Tl in #194 by BLYP => effective isotropic shear modulus μ 3.27 GPa, E (polycrystalline average) 9.24 GPa, ν_iso 0.414, second-order elastic constant C11 18.9 GPa, second-order elastic constant C12 15.9 GPa, second-order elastic constant C13 16.1 GPa; vs measured: shear modulus 2.8 GPa (hexagonal), Young's modulus 7.9 GPa (293 K, low reliability), Poisson's ratio 0.45 (polycrystal, 295 K), C11 40.8 GPa (hexagonal, single crystal, 298 K, adiabatic), C12 35.4 GPa (single crystal, 300 K), C13 29.9 GPa (α-Tl, hcp)
dwornikite (NiSO4·H2O) by DFT (LDA) => heat of formation -1.41 eV per atom
CdSb in #61 by vdW-DF2 => heat of formation -0.05 eV per atom; vs measured: formation enthalpy -14.39 kJ/mol
MAX-phase Ti2AlN by BLYP => heat of formation -1.12 eV per atom
tetragonal TlSe in #140 by PBE0 => average volume per atom 29.5 Å3/atom; vs measured: volume 28.02 Å³/atom (diffraction)
K2FeGe3Se8 in #4 by r²SCAN+D3 (remark: D3 may have made this false) => Fe spin moment 3.31 μ_B
Bi2Fe4O9 in Pbam, on the r2SCAN+U structure by LAK => computed bandgap 2.03 eV; vs measured: band gap 2.1 eV (approximate value)
Tl2BiP2S7 in C2/c by DFT-r2SCAN => average volume per atom 26.6 Å3/atom; vs measured: volume 25.30 Å³/atom (175 K, diffraction)
Ni3Sn-type LaAl3 in P63/mmc by r²SCAN+D4 => cell parameter a 6.704 angstrom, unit-cell parameter c 4.558 angstrom; vs measured: a = 6.662, c = 4.609 Å (hexagonal, Mg3Cd type)
Li2EuGeS4 in I-42m by PBE+D3 => cell parameter a 6.468 angstrom, unit-cell parameter c 7.518 angstrom; vs measured: a = 6.545, c = 7.696 Å (tetragonal, 173 K)
L12 LiAl3 by DFT-HSE06 => cell parameter a 4.016 angstrom; vs measured: a = 4.01 Å (δ' (L12))
TlBiTe2 in R-3m by optB86b-vdW => computed direct gap Eg^dir 0.36 eV
C in #227 by BLYP => bulk modulus B0 407 GPa; vs measured: bulk modulus 443 GPa (diamond, 298 K)
KBiSe2 in R-3m by revTPSS => cell parameter a 4.268 angstrom, unit-cell parameter c 23.211 angstrom; vs measured: a = 4.264, c = 23.029 Å (298 K, synchrotron powder diffraction)
AlB2-type UB2 by BLYP => average volume per atom 11.6 Å3/atom; vs measured: volume 11.28 Å³/atom (diffraction)
EuCd2P2 in #164 by LAK => average volume per atom 24.3 Å3/atom
pyrite-type RuS2 in Pa-3 by r²SCAN+rVV10 => cell parameter a 5.617 angstrom; vs measured: a = 5.57 Å (laurite, artificial crystals, X-ray diffraction)
Ni2In-type MnPtGa by DFT-r2SCAN => cohesive energy 4.56 eV per atom
cubic perovskite TlMnCl3 in Pm-3m by r²SCAN+D4 => cell parameter a 4.978 angstrom; vs measured: a = 5.004 Å (G0, cubic perovskite, 300 K)
NaAsS2 in #14, on the r2SCAN structure by an optimally tuned hybrid with spin-orbit coupling => computed direct gap Eg^dir 2.62 eV; vs measured: band gap 2.23 eV
Bi7O5F11 in C2 by r²SCAN0 (remark: it relaxed far from the starting structure) => heat of formation -2.16 eV per atom
EuAuSb in #194 by HSE06+D3 => average volume per atom 25.4 Å3/atom; vs measured: volume 26.70 Å³/atom (diffraction)
Au in Fm-3m by r²SCAN+D4 => bulk modulus B0 162 GPa; vs measured: bulk modulus 180 GPa (fcc)
AlN by B3LYP => highest zone-centre mode frequency (LO/TO splitting included) 922 cm-1; vs measured: zone-centre LO phonon 890 cm⁻¹ (hexagonal, single crystal, A1, infrared spectroscopy)
yellow-phase CsPbI3 by B3LYP => computed direct gap Eg^dir 3.68 eV
Mg2Si in Fm-3m by DFT (LDA) => high-frequency dielectric constant 15.5; vs measured: electronic permittivity 13.3
CaMgSi in #62 by HSEsol => computed direct gap Eg^dir 0.25 eV; vs measured: band gap 0.26 eV (photoemission)
FeGa3 in #136 by PBE0 => cell parameter a 6.184 angstrom, unit-cell parameter c 6.455 angstrom; vs measured: a = 6.262, c = 6.556 Å
GdFeO3 in #62 by rev-vdW-DF2 => heat of formation -2.57 eV per atom; vs measured: formation enthalpy -1370 kJ/mol (compiled experimental thermochemistry)
bixbyite In2O3 in Ia-3 by r²SCANh => effective isotropic shear modulus μ 67.2 GPa, E (polycrystalline average) 179 GPa, ν_iso 0.331, second-order elastic constant C11 264 GPa, second-order elastic constant C12 133 GPa, second-order elastic constant C13 133 GPa; vs measured: In2O3 (phase not stated): Young's modulus 160.03 GPa (film, 298 K, crystallised by plasma bombardment at -800 V bias, on glass, 30 nm indentation depth, nanoindentation)
La5Ge3 in #193 by DFT-r2SCAN => cell parameter a 9.028 angstrom, unit-cell parameter c 6.955 angstrom; vs measured: a = 8.96, c = 6.8 Å (hexagonal)
LaCu2 in P6/mmm by vdW-DF2 => cell parameter a 4.472 angstrom, unit-cell parameter c 3.976 angstrom; vs measured: a = 4.346, c = 3.807 Å (AlB2 type, X-ray powder diffraction)